radium copper oxide RaCuO₂ [#63] | DFT (r2SCAN) | maximum on-site magnetic moment 0.57 μ_B | magnetisation μ0M 0.00 T | energy of the lowest non-ferromagnetic order relative to the ferromagnetic state -5 meV per magnetic atom
lithium copper beryllium sulfide LiCuBeS₂ [#12] | r²SCANh | cell volume per atom 14.8 Å³/atom
Ti₃FeOs₄ intermetallic [#229] | DFT (r2SCAN) | modulus of elasticity in shear 133 GPa | Young's modulus 343 GPa
barium cerium thorium oxide Ba₂Ce₂Th₃O₁₁ [#166] | r²SCAN+U | density ρ 8.00 g/cm^3 | E_hull (compound itself excluded from the hull) 26 meV atom⁻¹
strontium nickel tantalum oxide Sr₂NiTaO₆ [#87] | r²SCAN+U | computed band gap 0.00 eV
ordered LiI₀.₅Br₀.₅ [#166] | r²SCAN+rVV10 | total magnetic moment per atom 0.00 μ_B/atom
Li2TeI6 [P-31m] | DD-RSH-CAM with spin-orbit coupling | computed band gap 2.21 eV
La2Ni9Zn8 [R-3m] | DFT (r2SCAN) | formation energy -0.24 eV atom⁻¹
vanadium oxide VO [#225] | PBE+U | total magnetic moment per atom 0.00 μ_B/atom
wurtzite MgTe | DD-RSH-CAM with spin-orbit coupling | computed band gap 3.72 eV; vs experiment: band gap = 3.49 eV (β, wurtzite, direct)
SrAs₂O₆ [#162] | hybrid DFT (HSE06) | computed smallest direct gap 5.86 eV
zircon-type PrCrO₄ | r²SCAN+U | density ρ 4.85 g/cm^3 | E_hull (compound itself excluded from the hull) 0 meV atom⁻¹
rubidium manganese sulfide Rb₂MnS₄ [#141] | DFT (r2SCAN) | maximum on-site magnetic moment 4.05 μ_B | magnetisation μ0M 0.00 T | energy of the lowest non-ferromagnetic order relative to the ferromagnetic state -49 meV per magnetic atom
iron titanium vanadium oxide FeTi₂VO₇ [#9] | r²SCAN+U | maximum on-site magnetic moment 3.84 μ_B | magnetisation μ0M 0.00 T | energy of the lowest non-ferromagnetic order relative to the ferromagnetic state -80 meV per magnetic atom
manganese chromium selenide MnCr₂Se₄ [#227] | DFT (r2SCAN) | density ρ 5.21 g/cm^3 | crystal binding energy relative to isolated atoms 3.80 eV atom⁻¹
KCaP3O9 [P-6c2] | DFT (r2SCAN) | cell volume per atom 15.0 Å³/atom; vs experiment: volume = 14.88 Å³/atom (293 K, diffraction)